We ran rigid-ion Morse (force field) on Al2MgO4 spinel in Fd-3m (uniaxial strain ∥ [111]: +1.2%) and found that its energy relative to the unstrained cell is 1.284 meV/atom and its uniaxial stress, positive in tension is 3.672 GPa. We ran PET-OMAD-S (machine-learned potential) on TiTaSi2P2 in P4mm and found that its elastic constant C44 is 91.97 GPa, its Poisson's ratio (Hill average) is 0.221, its longitudinal speed of sound in a polycrystal is 6.759 km/s, its transverse speed of sound in a polycrystal is 4.047 km/s and its elastic Debye temperature is 545.9 K. We ran r²SCAN on CrTaN in P4/nmm (same cell size and shape as ZrCrN) (remark: doubtful) and found that its lowest optical phonon at the zone centre (negative if imaginary) is 96.98 cm⁻¹. We ran r2SCAN+D4 on MgTe in R-3m and found that its volume is 33.4 Å³ per atom. As measured, MgTe (P63mc) has a volume of 33.00 Å³/atom (diffraction). We ran HSE on PdNiP in P-62m and found that its volume is 12.2 Å³ per atom. We ran LAK on Pd2YAs2 in P-3m1 and found that its density of states within about 0.2 eV of the Fermi level is 0.650 states/eV per atom. When AlN in R3m is calculated with LAK (remark: doubtful: it includes the strain energy of another functional's geometry), the energy relative to the wurtzite structure is 15.33 meV/atom. When Sr2Sb2O7 in Imma (-1.6% (001) biaxial strain) is calculated with r²SCAN, the energy relative to the unstrained cell is 7.255 meV/atom and the mean in-plane stress, positive in tension is -5.453 GPa. When Rb2AsAgCl6 in Fm-3m (same cell size and shape as Rb2ScAgCl6) is calculated with GGA-PBEsol, the theoretical band gap is 1.01 eV. When 2H-ScCuO2 in P63/mmc (-3% uniaxial strain along [1-100]) is calculated with r2SCAN+D3(BJ)-ATM, the lowest optical phonon at the zone centre (negative if imaginary) is 51.02 cm⁻¹, the mean electronic relative permittivity is 5.575 and the long-wavelength refractive index (mean over directions) is 2.361. We ran DFT-LDA on Cd5Sr in P6/mmm and found that its density of states within about 0.2 eV of the Fermi level is 0.389 states/eV per atom. We ran r²SCAN on Ti6O in P-31m (+2% biaxial strain in the (11-20) plane) and found that its lowest optical phonon at the zone centre (negative if imaginary) is 146.9 cm⁻¹.